Calculated properties

Within HSE06 hybrid DFT, NpOSe (space group P4/nmm, no. 129) (+1.6% uniaxial strain along [100]) (remark: doubtful: the cells may be in different spin or electronic states, so their differences needn't come from the stated change) is found to have a largest atomic spin magnetic moment of 3.099 Bohr magnetons.
K2MnCl4Br2 (space group I4/mmm) (+1.2% uniaxial strain along [001]) was studied in WC, where its largest atomic spin magnetic moment equals 2.936 Bohr magnetons.
ErSc2Ga4 (space group I4/mmm) was studied in GGA-PBEsol, where its largest atomic spin magnetic moment equals 2.509 Bohr magnetons.
MnCs2F2Cl4 (space group I4/mmm, no. 139) was studied in WC, where its largest atomic spin magnetic moment equals 2.748 Bohr magnetons, its E_MCA (positive: easy axis, negative: easy plane) equals -0.011 meV per atom, its magnetocrystalline anisotropy energy density (positive for an easy axis) equals -0.068 MJ/m³ and its M_orb for the most magnetic atomic species equals 0.007 Bohr magnetons.
Ba3HfMn2O9 (barium hafnium manganese oxide) (space group P3m1, no. 156) was studied in PBEsol+U, where its largest atomic spin magnetic moment equals 2.983 Bohr magnetons.
Within SOGGA, BaCrF6 (barium chromium fluoride) (space group R-3m, no. 166) (spins alternating (0001) planes) is found to have a largest atomic spin magnetic moment of 1.891 Bohr magnetons.
MnCr2TiSe6 (manganese chromium titanium selenide) (space group R3, no. 146) was studied in HSE06 hybrid DFT, where its largest atomic spin magnetic moment equals 4.392 Bohr magnetons.
vanadium ditelluride (VTe2) (space group P-6m2, no. 187) was studied in mBEEF, where its largest atomic spin magnetic moment equals 1.383 Bohr magnetons.
Within rev-vdW-DF2, TlMoOCl4 (space group C2, no. 5) (+1% uniaxial strain along [001]) is found to have a largest atomic spin magnetic moment of 0.771 Bohr magnetons, an elastic strain energy of 0.147 meV per atom and a uniaxial tensile stress (negative in compression) of 0.295 GPa.
BiCrO3 (space group R3c) was studied in HSE06 hybrid DFT (remark: not the ground state), where its largest atomic spin magnetic moment equals 2.847 Bohr magnetons. Experimentally, BiCrO3 (monoclinic distorted perovskite, C2/c) has an ordered moment of 2.55 μB (powder, for Cr, neutron diffraction).
Within r2SCAN meta-GGA, CsInVCl6 (cesium indium vanadium chloride) (space group P312, no. 149) (spins up-up-down-down) is found to have a largest atomic spin magnetic moment of 2.464 Bohr magnetons.
Cd2WVN4 (cadmium tungsten vanadium nitride) (space group P-6m2, no. 187) (on the lattice of Cd2WMoN4) was studied in HSE06 hybrid DFT, where its largest atomic spin magnetic moment equals 1.158 Bohr magnetons.
Within MGGAC, SrFeRuO6 (strontium iron ruthenium oxide) (space group P312, no. 149) is found to have a largest atomic spin magnetic moment of 2.626 Bohr magnetons.
Within HSE06 hybrid DFT, InCr5S8 (indium chromium sulfide) (space group C2/m, no. 12) is found to have a largest atomic spin magnetic moment of 3.034 Bohr magnetons.
Within M08-HX, CrCuSr2O3S (space group Pmmn, no. 59) (spins up-down-up-down) is found to have a largest atomic spin magnetic moment of 2.865 Bohr magnetons.
Within r2SCAN meta-GGA, distrontium iridium tetroxide (Sr2IrO4) (space group P4/mmm, no. 123) (-1% biaxial strain in the (100) plane) is found to have a largest atomic spin magnetic moment of 1.673 Bohr magnetons, an elastic strain energy of 2.090 meV per atom and an average in-plane stress (σ_xx + σ_yy)/2 (tensile > 0) of -1.789 GPa. Experiment gives unstrained Sr2IrO4 (I41/acd) an ordered moment of 0.3 μB (for Ir).
Within vdW-DF2, ilmenite NiTiO3 (space group R-3) (-2% uniaxial strain along [0001]) is found to have a largest atomic spin magnetic moment of 1.528 Bohr magnetons. Experiment gives unstrained NiTiO3 (trigonal, R-3) an ordered moment of 2.2 μB (for Ni, 4.2 K).
Cu3RuF7 (copper ruthenium fluoride) (space group Cm, no. 8) was studied in HSE06 hybrid DFT, where its largest atomic spin magnetic moment equals 0.717 Bohr magnetons.
Within mTASK, LaVNO (space group P4/mmm) is found to have a largest atomic spin magnetic moment of 2.746 Bohr magnetons.
VAlO3 (vanadium aluminum oxide) (space group P63/mmc, no. 194) was studied in HSE06 hybrid DFT, where its largest atomic spin magnetic moment equals 1.877 Bohr magnetons.
Within EV93, TiFeO3 (space group R3c) is found to have a largest atomic spin magnetic moment of 3.667 Bohr magnetons. In the lab, TiFeO3 (R-3) shows an ordered moment of 4 μB (for Fe, approximate, neutron diffraction).
Within GGA-PBEsol, Rb2FeF5 (space group P4/mmm) (+3% uniaxial strain along [001], other dimensions held) (remark: doubtful: the result may have an error that comes from the set-up or the analysis) is found to have a largest atomic spin magnetic moment of 3.823 Bohr magnetons. In the lab, unstrained Rb2FeF5 (Pnma) shows an ordered moment of 3.4 μB (for Fe, extrapolated to low temperature, non-collinear, neutron diffraction).
FeCaSb2O6 (space group R3, no. 146) was studied in HSE06 hybrid DFT, where its largest atomic spin magnetic moment equals 3.779 Bohr magnetons.
SrFeBi2O6 (strontium iron bismuth oxide) (space group R3, no. 146) (+2% uniaxial strain along [0001]) was studied in GGA-PBEsol, where its largest atomic spin magnetic moment equals 3.752 Bohr magnetons, its elastic strain energy equals 1.246 meV per atom and its uniaxial tensile stress (negative in compression) equals 1.519 GPa.